Calculated properties

When BaSbAsBi in Cm, no. 8 is calculated with r2SCAN meta-GGA, the volume is 34.8 Å³ per atom. We ran GGA-PBEsol on Be4Se3O in P-43m, no. 215 (ε_[110] = +2%, uniaxial) and found that its volume is 14.1 Å³ per atom. We ran MACE-MPA-0 (machine-learned potential) on GdScO2 in R-3m, no. 166 and found that its volume is 17.8 Å³ per atom. We ran DFT-LDA on RbCu2AgTeSe in Cm and found that its volume is 27.6 Å³ per atom. We ran HSE06 hybrid DFT on HfPtPdZn in I-4m2, no. 119 and found that its volume is 15.9 Å³ per atom. We ran r2SCAN meta-GGA on Cu4AlGaS6 in Cm (+1.2% biaxial strain in the (001) plane) and found that its volume is 18.4 Å³ per atom. When TaV5Rh2 in P-4m2, no. 115 is calculated with MACE-MPA-0 (machine-learned potential), the volume is 14.2 Å³ per atom. We ran r2SCAN+D3(BJ) on cubic perovskite cesium calcium tribromide (ε_[001] = -0.5%, uniaxial) and found that its volume is 36.4 Å³ per atom. When cristobalite-type aluminium orthophosphate in I-4, no. 82 is calculated with GAM, the volume is 15.7 Å³ per atom. In the lab, AlPO4 (P3121) shows a volume of 12.89 Å³/atom (diffraction). We ran BEEF-vdW on silver bismuthate (AgBiO3) in C2/m, no. 12 and found that its volume is 16.4 Å³ per atom. Measurements on AgBiO3 (R-3) find a volume of 14.81 Å³/atom (diffraction). We ran SevenNet-0 (machine-learned potential) on V3Ta2NbC6 in P4mm, no. 99 and found that its volume is 10.2 Å³ per atom. We ran MACE-MPA-0 (machine-learned potential) on HfTaPdSi2 in Cm, no. 8 and found that its volume is 15.7 Å³ per atom. We ran r2SCAN meta-GGA on Hg4CdSSe4 in Imm2 and found that its volume is 28.8 Å³ per atom. We ran DFT-LDA on elemental nitrogen (N) in P6_3/mmc, no. 194 and found that its volume is 17.9 Å³ per atom. We ran r2SCAN meta-GGA on BaMg2AuZn in I4mm, no. 107 and found that its volume is 25.5 Å³ per atom. When Nb3WCN2 in Imm2, no. 44 is calculated with PET-MAD-S 1.6 (machine-learned potential), the volume is 11.9 Å³ per atom. We ran SevenNet-0 (machine-learned potential) on Rb2K3NaO2Te in Pmm2, no. 25 and found that its volume is 33.8 Å³ per atom. When Pb2SeTe in R-3m, no. 166 (under biaxial strain of -3% in the (0001) plane) is calculated with optB88-vdW, the volume is 32.8 Å³ per atom. We ran HSEsol on ScZn2 in P6/mmm, no. 191 and found that its volume is 17.0 Å³ per atom. When Cd4Zn2Se3STe2 in C2, no. 5 is calculated with r2SCAN meta-GGA, the volume is 28.1 Å³ per atom. When In2Ga2Se3Te in R3m is calculated with SevenNet-l3i5+D3(BJ) (machine-learned potential), the volume is 28.6 Å³ per atom. We ran r2SCAN meta-GGA on Au2CdSnSeSTe2 in Cm and found that its volume is 29.1 Å³ per atom. We ran vdW-DF on CaLuGaSi in Amm2 and found that its volume is 23.8 Å³ per atom. We ran HISS on WNiCu2 in P4mm, no. 99 and found that its volume is 12.4 Å³ per atom.